DFT results

compound	symmetry	system	functional	remark	result	lab value
Sc6CN2	-	slab model of the (100) surface, slab thickness of about 14 Å, surface indexed in the ordered cell	r²SCAN	-	work function 2.67 eV	-
orthorhombic Pd2Nb	Immm	Zn-on-Pd substitution (Zn(Pd)), 1 of 18 replaced	r²SCAN	-	lattice constant a 2.821 Å; lattice constant b 3.942 Å; lattice constant c 8.394 Å; mean distance from the doped site to its 12 nearest neighbours 2.796 Å; change in volume per atom -0.135 %	-
rhombohedral In4Ni2Mg	R-3m	-	GAM	-	density of states within about 0.4 eV of the Fermi level 0.541 states/eV per atom	-
rhombohedral Cu3K3As2	R-3m	neutral Cu on the As site (Cu(As)), 32-atom supercell, elemental reference states	HSE06	doubtful: it includes the strain energy of another functional's geometry	formation energy 3.66 eV	-
rhombohedral Zn2CdMg3S6	R3m	P-on-S substitution (P(S)) (site 5 of 6), 1 of 18 replaced	PBEsol	doubtful: it relaxed to a cell whose proportions differ from the given one's by over 8%	net spin moment of the cell 0.738 μB; largest spin moment on one atom 0.211 μB	-
orthorhombic NiPtAg3Fe5	Pmm2	-	HISS	doubtful: it includes the strain energy of another functional's geometry	energy of mixing from Fe5Pt4Ni and Fe5Ag4Ni in the Pmmm structure -14.38 meV/atom	-
ZnHgS2	-	slab model of the (11-20) surface, approximately 8 Å thick, indexed in the ordered unit cell, with Se on the outermost S sites	HSEsol	-	calculated band gap 2.29 eV	-
kesterite CZGS	I-4	Ga-on-Ge substitution (Ga(Ge)), 1 of 4 replaced	r²SCAN	-	substitution energy -0.80 eV	-
AlInSc4	-	slab model of the (11-20) surface, roughly 7 Å in thickness, outermost Al sites occupied by Ge	HSE06	-	calculated band gap 0.00 eV	-
TaNi3	R-3m	-	PET-OMat-S (machine-learned potential)	-	volume 12.3 Å³ per atom	TaNi3 (Pmmn): volume 12.22 Å³/atom (diffraction)
SrAgGa6	P4/mmm	-	LDA	-	density of states within about 0.4 eV of the Fermi level 0.290 states/eV per atom	-
monoclinic Al7Ga2W2 (010) surface	C2/m	film 4.1 angstroms in thickness	r²SCAN	-	mean distance to the nearest neighbour 2.623 Å; distance between the film's outermost nuclei 3.684 Å; shortest distance between two atoms 2.577 Å	-
W2S3Se	P3m1	P substituting for Se, 1 in 4	LDA	-	calculated widest gap near the Fermi level 0.480 eV; calculated gap between filled and empty levels 0.000 eV	-
tetragonal KC	I41/acd	B-on-C substitution (B(C)), 1 of 16 replaced	r²SCAN	-	net spin moment of the cell 1 μB; largest spin moment on one atom 0.166 μB	-
hexagonal diamond silicon	P63/mmc	substitutional Ag (Ag(Si)), 1 of 48 replaced	MS-B86bl	doubtful: the moment doesn't fit the electron count, so bands are partly filled on this k-mesh	net spin moment of the cell 1.5 μB; largest spin moment on one atom 0.157 μB	-
tetragonal MgBa2F6	I4/mmm	-	PBEsol	doubtful	hole mass (harmonic mean over directions) 2.350 m_e	-